Computed values

Compound  Symmetry  System  Functional  Remark  Result  observed
cubic LiAgGa2  Fm-3m  -  PBEsol  -  volume 15.7 Å3/atom  -
antiperovskite Sc3PbB  -  at 6 GPa  r²SCAN+rVV10  -  calculated energy band gap 0.00 eV  -
Y2Se2HI  Pmm2  -  r2SCAN  -  conduction-band effective mass 0.37 m0  -
monoclinic CuBiBr2I2  P2/m  at 1.5 GPa  LDA+U  doubtful  direction-averaged hole mass m_h (harmonic mean) 0.641 m0  -
trigonal CaCdZnS3  P3m1  +2% biaxial strain in the (0001) plane  PBE  -  lowest Γ-point phonon frequency excluding acoustic modes (imaginary reported as negative) 39.97 cm-1; orientationally averaged electronic relative permittivity ε_r,∞ 5.274; n_∞ (orientational average) 2.296  -
ZrNbCN  R3m  -  PBEsol  -  crystal density 7.614 g/cm^3; avg. NN distance r_NN 2.232 Å; a 3.184 Å; lattice parameter c 15.66 Å; average nearest-neighbor distance at the 6-coordinate Zr site 2.281 Å  -
monoclinic AlInGa4N6  Cm  +1.5% shear strain between [100] and [010]  GFN1-xTB (tight binding)  -  E(ε) − E(0) 0.459 meV per atom; shear stress 0.730 GPa  -
tetragonal La2CdGeO6  P4/mmm  -  r2SCAN  doubtful  near-Fermi-level density of states (DOS, window half-width ≈ 0.2 eV) 0.056 states/eV per atom  -
orthorhombic ordered Ti0.5Hf0.5Se2  Imma  -  PBE+rVV10L  -  E_f -1.20 eV per atom  -
trigonal Pb2SbBr  P3m1  -  WC  -  calculated minimum direct band gap 0.676 eV  -
trigonal Al2Cu  P-3m1  +4.5% biaxial strain in the (11-20) plane  PBE  without LO-TO splitting  highest-frequency Γ mode without LO–TO splitting 288 cm-1  -
orthorhombic Sn2ZrTiO6  Pmm2  -  MACE-MPA-0+D3(BJ) (machine-learned potential)  without LO-TO splitting  highest-frequency Γ mode without LO–TO splitting 754 cm-1  -
cubic MnPtAgPb  F-43m  -  PBEsol  -  volume 17.7 Å3/atom  -
tetragonal HfNbCN  P4/mmm  -  PBE  -  volume 11.5 Å3/atom  -
cubic Ba2CoWS6  Fm-3m  at 8 GPa  AM05  doubtful  near-Fermi-level density of states (DOS, window half-width ≈ 0.2 eV) 0.384 states/eV per atom; DOS spin polarization near E_F 6.02 %  -
orthorhombic Pd2NiAg2Cu7  Pmm2  -  PBE  doubtful: it includes the strain energy of another functional's geometry  E_f 0.05 eV per atom  -
monoclinic AgAl3  C2/m  -  WC  doubtful: the k-mesh, or the interpolation on it, may be too coarse  near-Fermi-level density of states (DOS, window half-width ≈ 0.2 eV) 0.324 states/eV per atom  -
rhombohedral ordered Sc0.5In0.5N  R-3m  +1% biaxial strain in the (0001) plane, other dimensions held  PBE  -  calculated minimum direct band gap 1.304 eV  -
tetragonal MgCu4O5  I-4m2  -  PET-OMat-S (machine-learned potential)  -  bulk modulus 130 GPa  -
beta-gallium selenide  P63/mmc  -2.25% biaxial strain in the (0001) plane  r²SCAN+D3(BJ)  -  volume 23.7 Å3/atom  unstrained GaSe (P63/mmc): volume = 24.24 Å³/atom (diffraction)
orthorhombic FeCoPtNi  Pmmm  +0.8% biaxial strain in the (010) plane  PBEsol  -  near-Fermi-level density of states (DOS, window half-width ≈ 0.2 eV) 0.733 states/eV per atom; mean Fermi speed 3.621 10⁵ m/s; DOS spin polarization near E_F -41.41 %; largest single-site spin moment (m_max) 2.853 μB; E(ε) − E(0) 1.275 meV per atom; average in-plane normal stress (+ tensile, − compressive) 2.150 GPa  -
orthorhombic Pb3F5I  Cmc21  at 4.5 GPa  LDA  -  volume 17.3 Å3/atom  -
Sn8SSe7  Pm  -  HSE06  -  calculated energy band gap 1.07 eV  -
hexagonal NbCu  P63/mmc  -  MACE-MPA-0 (machine-learned potential)  -  lowest Γ-point phonon frequency excluding acoustic modes (imaginary reported as negative) 96.96 cm-1  -